1. BaLi$_{7}$Pd [Amm2]: the learned potential PET-MAD, at its own relaxed structure and not DFT's MLIP-relaxed volume 23.26 Å3/atom, formation energy from a machine learning potential at its own optimized geometries -0.064 eV per atom, ΔE$_{MLIP}$ vs. competing phases (all phases MLIP-relaxed) 79 meV atom⁻¹
2. K2Al2Sb2O7 [P-3m1]: r2SCAN meta-GGA conduction-band density of states effective mass 1.15 mₑ, smallest principal value of the conduction-band effective mass tensor 0.60 mₑ, electron effective mass in the heaviest direction 1.15 mₑ, energy separation to the next conduction band at the CBM 1.67 eV, hole DOS mass 7.12 mₑ, m$_{h}$* along the lightest direction 1.45 mₑ
3. fluorite-type LuH2 [Fm-3m]: GGA-PBEsol resistivity ρ at 300 K 11.6 μΩ cm [lab value: resistivity = 9.3 μΩ cm (cubic fluorite, 295 K, four-probe resistivity)]
4. Hf4In3C2Cl2 [P-3m1], wavelength: 633, thickness: 10: r²SCAN+rVV10 lowest plasma energy ħω_p over all polarisations 0.30 eV, reflectivity at 633 nm 52 %, localised surface plasmon Q factor (−ε$_{1}$/ε$_{2}$) for 633 nm light 0.00, color coordinate L* 81, redness (a*) -4, CIE 1976 colour parameter b* -6
5. ordered KBr$_{0.5}$Cl$_{2.5}$ [R-3m]: r²SCAN+rVV10 calculated band gap 2.44 eV
6. ScMg6AlB4 [P-6m2]: GGA-PBEsol net magnetization 0.00 Bohr magnetons per atom
7. Al$_{3}$Sb$_{3}$Se$_{2}$Zn$_{2}$ [C2]: r2SCAN meta-GGA m$_{e}$* 0.13 mₑ
8. Al$_{5}$Ba [P6/mmm]: r2SCAN meta-GGA mean atomic volume 21.8 Å3/atom
9. ClOTh [P4/nmm]: r2SCAN meta-GGA E$_{f}$ -2.94 eV per atom
10. CuNbS$_{5}$Sn [P2$_{1}$/m]: r²SCAN+rVV10 mean atomic volume 20.8 Å3/atom
11. BaClN$_{3}$ [I-4m2]: r2SCAN meta-GGA density 3.07 g/cm^3, formation energy with respect to competing phases 91 meV atom⁻¹, crystal binding energy relative to isolated atoms 4.54 eV per atom
12. IrTeI [C2/m]: r2SCAN meta-GGA conduction-band density of states effective mass 1.28 mₑ, smallest principal value of the conduction-band effective mass tensor 0.33 mₑ, electron effective mass in the heaviest direction 0.72 mₑ, energy separation to the next conduction band at the CBM 0.56 eV, hole DOS mass 1.16 mₑ, m$_{h}$* along the lightest direction 0.55 mₑ
13. PN [Pnma]: HSE06 hybrid DFT calculated band gap 2.26 eV
14. Sb4Br3 [P-3]: r²SCAN+D4 m$_{e}$* 0.54 mₑ
15. ClHSi [Pnma]: r²SCAN+rVV10 E$_{f}$ -0.55 eV per atom
16. AsFeNTh [P4/nmm]: r2SCAN meta-GGA m$_{e}$* 0.72 mₑ
17. Ca$_{2}$GeO$_{6}$Ti [P2$_{1}$/c]: r2SCAN meta-GGA mean atomic volume 10.8 Å3/atom
18. Li3SbTe3 [R3m]: r²SCAN with spin-orbit coupling CB-edge spin splitting Δ$_{c}$ from r2SCAN 9 meV, single-axis spin fraction at the valence band edge in r²SCAN 50 %, VBM spin splitting (r2SCAN) 7 meV, r²SCAN linear spin-splitting constant α$_{VBM}$ 0.25 eV Å, valley splitting at the valence band maximum (r2SCAN) 0.000 meV
19. Li6O(PO4)Br [F-43m]: at 532 nm, r²SCAN carried to HSE06's gap by Miller's rule NLO coefficient d at 532 nm for parallel fundamental and second-harmonic polarizations in the optimum orientation 0.16 pm/V, d$_{powder}$(532 nm) 0.12 pm/V, d_eff²/n³ for phase-matched SHG at 532 nm 0.00 pm²/V², largest effective nonlinear optical coefficient d$_{eff}$ under phase matching at 532 nm 0.00 pm/V
20. AgGaGeSe$_{4}$ [I-4]: r²SCAN+rVV10 static dielectric constant κ 9.9
21. LuPO4 [I41/a]: r2SCAN meta-GGA electronic dielectric constant 3.46, lowest optical phonon frequency at Γ 119 cm-1, max. Gamma-point phonon frequency (incl. LO/TO splitting) 1142 cm-1
22. Li2Au3Sn [P-3m1]: r2SCAN meta-GGA r2SCAN logarithmically averaged phonon energy ħω_log 5.9 meV, λ$_{L}$ (clean limit, r2SCAN) 38 nm, clean-limit coherence length (r2SCAN) 538 nm, superconducting gap variation over the Fermi surface (r2SCAN) 27 %, λ$_{ep}$⟨(ħω)²⟩ with the r²SCAN functional 91 meV²
23. NOPbTh$_{2}$ [I-4m2]: the learned potential PET-MAD, at its own relaxed structure and not DFT's MLIP-relaxed volume 21.98 Å3/atom, formation energy from a machine learning potential at its own optimized geometries -2.171 eV per atom, ΔE$_{MLIP}$ vs. competing phases (all phases MLIP-relaxed) -47 meV atom⁻¹
24. LiSbSr [P6$_{3}$/mmc]: HSE06 hybrid DFT calculated min. direct gap 1.81 eV, density 4.27 g/cm^3, formation energy with respect to competing phases 8 meV atom⁻¹